| crystal | symmetry | case | functional | remark | result | observed |
|---|---|---|---|---|---|---|
| BiMgRb | P4/nmm, no. 129 | -0.75% equibiaxial strain in (110) | PET-OMat-S (machine-learned potential) | - | wavenumber of the lowest-lying optical phonon at the Brillouin zone centre (negative if imaginary) 48.75 1/cm | - |
| GaNi2Cu2Zr | Imm2, no. 44 | +1% equibiaxial strain in (001) | DFT (r2SCAN) | - | wavenumber of the lowest-lying optical phonon at the Brillouin zone centre (negative if imaginary) 69.07 1/cm | - |
| MoNb2AlC2 | P3m1 | - | PET-OMat-S (machine-learned potential) | - | wavenumber of the lowest-lying optical phonon at the Brillouin zone centre (negative if imaginary) 58.75 1/cm | - |
| HfTiRuZn | I4/mmm | - | DFT (r2SCAN) | - | wavenumber of the lowest-lying optical phonon at the Brillouin zone centre (negative if imaginary) 105.4 1/cm | - |
| YBr2Cl | P1, no. 1 | - | r2SCAN+D3(BJ) | - | wavenumber of the lowest-lying optical phonon at the Brillouin zone centre (negative if imaginary) 44.39 1/cm | - |
| CdAt2 | R-3m, no. 166 | P = 1 GPa | rVV10 | - | wavenumber of the lowest-lying optical phonon at the Brillouin zone centre (negative if imaginary) 38.39 1/cm | - |
| Zn2Pt3CdMg2 | Immm, no. 71 | - | hybrid DFT (HSE06) | - | wavenumber of the lowest-lying optical phonon at the Brillouin zone centre (negative if imaginary) 66.72 1/cm | - |
| Ca2Cu2PAs | P-6m2 | +1.6% uniaxial strain along [1-100], other dimensions held | DFT (r2SCAN) | - | wavenumber of the lowest-lying optical phonon at the Brillouin zone centre (negative if imaginary) 88.22 1/cm | - |
| Mn2SrSb2 | P-3m1, no. 164 | -1% equibiaxial strain in (0001) | DFT (PBEsol) | not the ground state | wavenumber of the lowest-lying optical phonon at the Brillouin zone centre (negative if imaginary) 39.66 1/cm | - |
| rhombohedral potassium metaniobate | - | +4.5% uniaxial deformation along [11-20] | DFT (r2SCAN) | - | wavenumber of the lowest-lying optical phonon at the Brillouin zone centre (negative if imaginary) 157.3 1/cm; isotropic average of the lattice thermal conductivity tensor at 300 K 8.489 W/mK; κ_L (⊥ c, 300 K) 8.402 W/mK; c-axis κ_lat at 300 K 8.663 W/mK; average lattice thermal conductivity of the isotopically pure crystal at 300 K 8.533 W/mK | unstrained KNbO3 (orthorhombic, Amm2): thermal conductivity 4 W/(m K) |
| CuAu-ordered CuInS2 | P-4m2 | -0.5% biaxial strain in the (001) plane | DFT (PBEsol) | - | wavenumber of the lowest-lying optical phonon at the Brillouin zone centre (negative if imaginary) 65.29 1/cm | - |
| VAu3 | Pm-3m | - | hybrid DFT (HSE06) | - | wavenumber of the lowest-lying optical phonon at the Brillouin zone centre (negative if imaginary) 74.14 1/cm | - |
| GaIr2Mg | P4/mmm, no. 123 | +1.5% biaxial strain in (100), no Poisson relaxation | DFT (PBEsol) | - | wavenumber of the lowest-lying optical phonon at the Brillouin zone centre (negative if imaginary) 79.72 1/cm | - |
| Hf3N2O3 | Cmcm, no. 63 | - | DFT (PBEsol) | - | wavenumber of the lowest-lying optical phonon at the Brillouin zone centre (negative if imaginary) 86.88 1/cm; isotropic average of the lattice thermal conductivity tensor at 300 K 15.04 W/mK; average lattice thermal conductivity of the isotopically pure crystal at 300 K 15.10 W/mK | - |
| ZrMoSe3Te | P3m1 | +1% biaxial strain in the (0001) plane, other dimensions held | rVV10 | - | wavenumber of the lowest-lying optical phonon at the Brillouin zone centre (negative if imaginary) 16.80 1/cm | - |
| NiIrW2 | Pmm2, no. 25 | - | SevenNet-l3i5 (machine-learned potential) | - | wavenumber of the lowest-lying optical phonon at the Brillouin zone centre (negative if imaginary) 55.35 1/cm | - |
| Zn2PdY3 | P-3m1, no. 164 | - | DFT (PBEsol) | - | wavenumber of the lowest-lying optical phonon at the Brillouin zone centre (negative if imaginary) 58.74 1/cm | - |
| D022 vanadium trialuminide | I4/mmm, no. 139 | +1.6% uniaxial deformation along [100] | DFT (r2SCAN) | - | wavenumber of the lowest-lying optical phonon at the Brillouin zone centre (negative if imaginary) 227.2 1/cm | - |
| TcCsRb2O4 | I-4, no. 82 | - | DFT (r2SCAN) | - | wavenumber of the lowest-lying optical phonon at the Brillouin zone centre (negative if imaginary) 47.38 1/cm; average high-frequency dielectric constant 3.125; n_avg (long-wavelength limit, mean over directions) 1.768 | - |
| Bi2PdBa | Cmcm, no. 63 | - | hybrid DFT (HSE06) | - | wavenumber of the lowest-lying optical phonon at the Brillouin zone centre (negative if imaginary) 24.33 1/cm | - |
| CsMnSe2 | I-4m2 | - | DFT (PBEsol) | - | wavenumber of the lowest-lying optical phonon at the Brillouin zone centre (negative if imaginary) 66.35 1/cm | - |
| GeSe2 (germanium(IV) selenide) | I4_1/amd, no. 141 | - | MACE-MPA-0 (machine-learned potential) | - | wavenumber of the lowest-lying optical phonon at the Brillouin zone centre (negative if imaginary) -41.25 1/cm | - |
| Au5AgPt2 | I4/mmm, no. 139 | - | DFT (PBEsol) | - | wavenumber of the lowest-lying optical phonon at the Brillouin zone centre (negative if imaginary) 59.58 1/cm | - |
| tetragonal germanium(IV) oxide | - | +5.4% [001]/[100] shear strain | SOGGA | - | wavenumber of the lowest-lying optical phonon at the Brillouin zone centre (negative if imaginary) 146.2 1/cm; average high-frequency dielectric constant 4.398; n_avg (long-wavelength limit, mean over directions) 2.097 | unstrained GeO2 (P42/mnm): electronic permittivity 4.1 (in the basal plane); unstrained GeO2 (crystalline, 6-coordinated Ge, P42/mnm): refractive index 2.016 (at 589 nm, mean over crystal directions if anisotropic) |
| InAl4P3Bi2 | R3m, no. 160 | - | PET-OMAD-S (machine-learned potential) | - | wavenumber of the lowest-lying optical phonon at the Brillouin zone centre (negative if imaginary) 18.72 1/cm; isotropic average of the lattice thermal conductivity tensor at 300 K 4.557 W/mK; κ_L (⊥ c, 300 K) 6.020 W/mK; c-axis κ_lat at 300 K 1.631 W/mK; average lattice thermal conductivity of the isotopically pure crystal at 300 K 4.558 W/mK | - |
| CaGeO3 perovskite | Pnma | +0.5% uniaxial strain along [001] | r2SCAN+D3(BJ) | - | wavenumber of the lowest-lying optical phonon at the Brillouin zone centre (negative if imaginary) 150.6 1/cm; average high-frequency dielectric constant 4.053; n_avg (long-wavelength limit, mean over directions) 2.013 | - |
| Ga5P3Se3 | Pmm2, no. 25 | - | DFT (r2SCAN) | - | wavenumber of the lowest-lying optical phonon at the Brillouin zone centre (negative if imaginary) 48.85 1/cm; isotropic average of the lattice thermal conductivity tensor at 300 K 12.47 W/mK; average lattice thermal conductivity of the isotopically pure crystal at 300 K 13.13 W/mK | - |
| Pd4Eu2AsP3 | Amm2, no. 38 | - | DFT (PBEsol) | - | wavenumber of the lowest-lying optical phonon at the Brillouin zone centre (negative if imaginary) 73.62 1/cm | - |
| La2MgSc | Pmm2, no. 25 | - | PET-OMat-S (machine-learned potential) | - | wavenumber of the lowest-lying optical phonon at the Brillouin zone centre (negative if imaginary) 50.69 1/cm | - |
| La4Mg3Ga | R-3m | -1.5% uniaxial strain along [1-100] | MACE-MPA-0 (machine-learned potential) | - | wavenumber of the lowest-lying optical phonon at the Brillouin zone centre (negative if imaginary) 58.57 1/cm | - |
| Mn2LaSbAs | Cmcm, no. 63 | - | DFT (r2SCAN) | doubtful | wavenumber of the lowest-lying optical phonon at the Brillouin zone centre (negative if imaginary) 63.26 1/cm | - |
| 27R-carborundum | - | -2% uniaxial deformation along [0001] | DFT (PBEsol) | - | wavenumber of the lowest-lying optical phonon at the Brillouin zone centre (negative if imaginary) 99.31 1/cm; average high-frequency dielectric constant 7.153; n_avg (long-wavelength limit, mean over directions) 2.675; birefringence (n_e − n_o) 0.029 | unstrained SiC (hexagonal (synthetic moissanite), P63mc): size of the birefringence 0.043 (single crystal, at 589 nm); unstrained SiC (phase not stated): electronic permittivity 6.7 (approximate); unstrained SiC (α, 6H, P63mc): refractive index 2.67 |